We ran DFT-r2SCAN on zinc-blende HgSe (space group F-43m) and found that its mean atomic volume is 30 Å3/atom. Experimentally, it has a volume of 28.07 Å³/atom (diffraction). We ran DFT-PBE on Au2PbP2 (space group Cmcm) and found that its DOS within ~0.4 eV of E_F is 0.333 states/eV per atom. When a (11-20)-oriented TiTaSi2 surface (space group R-3m) (3.6 Å thick layer) is calculated with optB86b-vdW, the calculated bandgap energy is 0.0 eV. When a (10-10)-oriented LiTlGe surface (space group P63mc) (3.9 Å thick layer) is calculated with DFT-PBEsol, the work function is 3.9 eV. We ran WC on the V_Ag^{×} defect in AgCu2Al3 (space group P2/m) (cell size N_atoms = 36) and found that its DOS within ~0.4 eV of E_F is 0.324 states/eV per atom. When 3C-SiC (space group F-43m) is calculated with DFT-r2SCAN, the calculated bandgap energy is 1.7 eV. In the lab, SiC (F-43m) shows a band gap of 2.4 eV (3C, indirect). We ran RPBE on the V_Ge^{×} defect (site 4 of 5) in ordered Ge0.625Si0.375 (space group P3m1) (Ge-rich case, periodic cell with 32 atoms) (remark: doubtful: it includes the strain energy of another functional's geometry) and found that its defect formation energy is 1.5 eV. When the Au_Pd defect (site 2 of 3) in Y3Pd4 (space group R-3) (doped with 12.5% gold) is calculated with DFT-r2SCAN, the DOS within ~0.4 eV of E_F is 0.533 states/eV per atom. We ran HSEsol on BiSbTe3 (space group R3m) and found that its calculated largest spacing between adjacent energy levels near the Fermi level is 0.403 eV and its calculated energy separation between the highest filled and lowest empty states is 0.403 eV. When the V_Nb^{×} defect in Ti2TaNbC4 (space group P2/m) (32-atom simulation cell, with respect to the elemental phases) is calculated with PET-OMAD-S (machine-learned potential), the defect formation energy is 6.5 eV. We ran DFT-PBE on Sn2Pb3Si3 (space group Pm) and found that its mean atomic volume is 32 Å3/atom. When a (110)-oriented β-mercury(II) sulfide surface (16.6 Å thick layer) is calculated with DFT (LDA), the electron affinity is 5.6 eV. When LaOs4As12 (space group Im-3) is calculated with optB88-vdW, the DOS within ~0.4 eV of E_F is 0.297 states/eV per atom. When a (100)-oriented YPt2Ga2 surface (space group I4/mmm) (4.1 Å thick layer) is calculated with DFT-PBE, the work function is 4.1 eV. We ran SevenNet-l3i5 (machine-learned potential) on the V_Se^{×} defect (site 2 of 4) in ordered Ta0.25Nb0.75Se2 (space group P2/m) (24-atom simulation cell, with respect to the elemental phases) and found that its defect formation energy is 2.5 eV. When the Zn_Al defect (4-fold site) in theta-aluminum(III) oxide (1 in every 16 substituted) is calculated with DFT-r2SCAN, the net spin magnetic moment per cell is 1 μB and the highest spin moment of any atom is 0.184 μB.